GGA-PBEsol predicts that Li₃VO₄ (lithium orthovanadate) (space group I-42m) has a static dielectric constant ε_0 of 7. In experiments on Li3VO4 (Pmn21), the static permittivity is 6.65 (powder, microwave dielectric measurement).
GGA-PBEsol predicts that spinel cadmium aluminate has a static dielectric constant ε_0 of 9.
GGA-PBEsol gives Cs₅H₄F (space group R-3m) a static dielectric constant ε_0 of 10.
GGA-PBEsol predicts that CO₂ (carbon dioxide) (space group Ibam) has a static dielectric constant ε_0 of 9. As measured, CO2 (Pa-3) has a static permittivity of 2.12 (polycrystal, 96% dense, time-domain reflectometry).